When wüstite (ferrous oxide) is calculated with MS2, the average DOS within approximately ±0.2 eV of the Fermi level is 0.598 states/eV per atom, the average electron speed at the Fermi level is 3.396 10⁵ m/s, the electron spin polarization in an energy window around EF is -98.78 % and the largest atomic spin magnetic moment is 3.603 μB. Measurements on FeO (Fm-3m) find an ordered moment of 4.03 μB (for Fe, for the composition Fe₀.₉₉O, at 8 K, by neutron diffraction, on a powder).
When InGaAlAs₃ [#44] is calculated with PBE, the mean atomic volume is 25.7 A^3/atom.
When ordered Ge₀.₇₅Si₀.₂₅ [#160] is calculated with SCAN, the theoretical smallest direct gap is 0.587 eV.
We ran LDA on Mg2AsBr [P3m1] and found that its ΔEf is -0.89 eV atom⁻¹.
We ran PET-MAD-S 1.6+D3(BJ) (machine-learned potential) on ordered Hg₀.₂₅Zn₀.₇₅S [#6] (at 3 GPa) and found that its mean atomic volume is 20.0 A^3/atom.
We ran SCAN on CuAu-ordered GaSb₀.₅As₀.₅ and found that its mean atomic volume is 25.7 A^3/atom.
When simple cubic elemental antimony is calculated with SCAN, the average electron speed at the Fermi level is 16.26 10⁵ m/s.
We ran PBE on FeHfO₃ [#148] and found that its mass per unit volume is 7.890 g/cc, its average distance from each atom to its closest neighbor is 2.061 Å, its unit-cell parameter a is 5.378 Å, its lattice parameter c is 14.23 Å and its mean distance between the iron site and the 6 closest atoms is 2.169 Å.
We ran PBEsol on Ga₅BiAl₂O₁₂ [#146] and found that its directional harmonic mean hole mass ⟨1/mh*⟩⁻¹ is 2.815 mₑ.
When FeCo₃ [#221] is calculated with MACE-MPA-0 (machine-learned potential), the energy relative to the Pmm2 phase is 2.23 meV atom⁻¹.
We ran PBEsol on YSc4AlN6 [P4mm] and found that its unit-cell parameter a is 3.192 Å, its lattice parameter c is 13.45 Å, its mass per unit volume is 4.602 g/cc and its average distance from each atom to its closest neighbor is 2.146 Å.
We ran CHGNet 0.3.0 (machine-learned potential) on Ba₄AlFeNb₂O₁₂ [#38] (+4.5% uniaxial strain along [010], other dimensions held) and found that its ΔE vs. the undeformed cell is 17.20 meV atom⁻¹ and its stress along the uniaxial loading direction (positive for tension) is 8.581 GPa.
We ran rev-vdW-DF2 on GeBi₄Te₇ [#164] and found that its mean atomic volume is 33.3 A^3/atom.
When AlInO₃ [#161] (+1.6% biaxial strain in the (0001) plane, other dimensions held) is calculated with PBEsol, the average distance from each atom to its closest neighbor is 1.957 Å, the shortest center-to-vertex distance in the In coordination polyhedron is 2.128 Å and the largest In–ligand distance in the first coordination shell is 2.295 Å.
We ran PET-OMat-S+D3(BJ) (machine-learned potential) on Sb4SeTe5 [P1] and found that its ΔEf is -0.15 eV atom⁻¹.
We ran PBE+D3(BJ) on WMoS₃Te [#156] (+2% biaxial strain in the (0001) plane) and found that its mean atomic volume is 19.5 A^3/atom.